PBEsol gives tetragonal KCaBN2 (space group I-4m2) an εs of 13.9.

PBEsol gives orthorhombic ZrPdAl2 (space group Cmcm) a lowest optical phonon frequency at Γ (imaginary shown as negative) of 108.0 cm-1, a dimensionless electron–phonon coupling λel-ph of 0.307 and an electron mean free path (EMFP) at 300 K of 8.193 nm.

PBEsol predicts that InAl3N3As (space group R3m) has an enthalpy of formation of -0.55 eV per atom.

r2SCAN gives Rb2In2PbSn (space group P4mm) (+1.8% shear strain between [001] and [110]) a lowest optical phonon frequency at Γ (imaginary shown as negative) of 26.62 cm-1.

PBEsol+D3(BJ) predicts that rhombohedral RbLi2As (space group R-3m) (in the unit cell of RbLi2Sb) has a calculated lowest direct bandgap of 0.569 eV.

MS-PBEl predicts that Ta2V (space group I4/mmm) (on the lattice of Ta2Nb) has a DOS within ~0.2 eV of EF of 1.701 states/eV per atom and an avg. Fermi velocity vF of 3.650 10⁵ m/s.

PBEsol predicts that trigonal ordered AlAs0.5Sb0.5 (space group P3m1) has an a-axis lattice constant of 4.176 Å, a unit cell dimension c of 6.889 Å, a D_calc of 4.000 g/cc, a mean nearest-neighbour (NN) spacing of 2.520 Å, a shortest Sb–neighbor distance in the first coordination shell of 2.613 Å and a maximum first-shell bond length around antimony of 2.668 Å.

r2SCAN gives hexagonal TiMoAl (space group P6_3/mmc) a c-axis resistivity–mean free path product of 17.18 10⁻¹⁶ Ω m².

r2SCAN gives rock-salt calcium monotelluride a calculated lowest direct bandgap of 3.060 eV.

LDA+SOC gives monoclinic Na2AcYS4 (space group P2/m) a hole effective mass (harmonic mean over directions) of 0.723 m0.

vdW-DF-cx predicts that Ba2CoSi (space group R3m) has a DOS within ~0.2 eV of EF of 1.087 states/eV per atom and an avg. Fermi velocity vF of 2.456 10⁵ m/s.

HSE06 predicts that cubic ordered Sc0.75In0.25N (space group Pm-3m) (under 5 GPa) has a calculated lowest direct bandgap of 1.774 eV.

PBEsol gives rhombohedral Sc2GaAl2N5 (space group R3m) a calculated band gap of 0.64 eV.

MACE-MPA-0 (machine-learned potential) gives Zr4CoCu (space group Cmmm) (remark: without LO-TO splitting) an ω_max(Γ) of 185 cm-1.

optB88-vdW gives tetragonal ScTaAg8 (space group P4/m) a DOS within ~0.2 eV of EF of 0.358 states/eV per atom.

LDA gives hexagonal YAuSn (space group P6_3mc) a DOS within ~0.2 eV of EF of 0.185 states/eV per atom.

LDA predicts that cubic Ca2ScAuO6 (space group Fm-3m) (remark: doubtful: it includes the strain energy of another functional's geometry) has an enthalpy of formation of -2.39 eV per atom.

MACE-MPA-0 (machine-learned potential) predicts that orthorhombic MnPd3O6 (space group Cmmm) has a compression modulus of 165 GPa.

HISS predicts that orthorhombic FePSe (space group Pmn2_1) (remark: doubtful: it relaxed to a cell whose proportions differ from the given one's by over 8%) has a V/N of 15.4 Å^3/atom.

PBEsol predicts that tetragonal Zr2TiZn (space group P4_2/mmc) has a DOS within ~0.2 eV of EF of 0.975 states/eV per atom, a GH of 58.22 GPa, an isotropic Young's modulus in the Voigt–Reuss–Hill (VRH) scheme of 148.1 GPa, a C11 of 208.7 GPa, a C12 of 58.06 GPa and a C13 of 56.99 GPa.

PET-OMat-S (machine-learned potential) gives Nb2VAlN2 (space group Imm2) an enthalpy of formation of -0.64 eV per atom.

AM05 predicts that BeCuP (space group F-43m) has a CBM effective mass of 0.43 m0.

MACE-MPA-0 (machine-learned potential) predicts that rhombohedral Zr2SbS (space group R3m) has a C44 of 95.55 GPa, a Poisson's ratio (Hill) of 0.280, a polycrystalline longitudinal elastic wave velocity vl of 5.510 km s⁻¹, a shear sound speed (polycrystalline) of 3.048 km s⁻¹ and a θD from the mean sound velocity of 368.6 K.

HSEsol predicts that tetragonal SrIr2In2 (space group I4/mmm) has a lowest optical phonon frequency at Γ (imaginary shown as negative) of 84.33 cm-1.

HSE06 predicts that rhombohedral BaAg4Sb2 (space group R-3m) has a compression modulus of 52 GPa.

r2SCAN predicts that pyrochlore cadmium pyroantimonate has a lowest optical phonon frequency at Γ (imaginary shown as negative) of 79.08 cm-1, an average ε∞ of 4.226, a long-wavelength refractive index n∞ averaged over polarisation directions of 2.056 and a linear birefringence (e-ray index minus o-ray index) of 0.000.

EAM (force field) predicts that cubic Au7Cu (space group Fm-3m) has a GH of 32.50 GPa, an isotropic Young's modulus in the Voigt–Reuss–Hill (VRH) scheme of 91.50 GPa, a C11 of 188.5 GPa, a C12 of 153.9 GPa, a C44 of 49.50 GPa and a Poisson's ratio (Hill) of 0.408.

HSE12s gives In3Ga2AlP6 (space group P3m1) a calculated lowest direct bandgap of 1.420 eV.

HSE06 gives monoclinic AlGe (space group Cm) a DOS within ~0.2 eV of EF of 0.180 states/eV per atom and an avg. Fermi velocity vF of 11.79 10⁵ m/s.

r²SCANh gives orthorhombic InAlB2P4 (space group Pmm2) (under 2.5 GPa) a calculated band gap of 1.07 eV.

AM05 predicts that Ga2AlSb3 (space group P63mc) has a V/N of 29.0 Å^3/atom.

r²SCAN+D3(BJ) gives monoclinic Br (elemental bromine) (space group P2_1/c) (remark: without LO-TO splitting) an ω_max(Γ) of 259 cm-1. As measured, Br (Cmce) has a highest zone-centre phonon of 302 cm⁻¹ (Raman spectroscopy).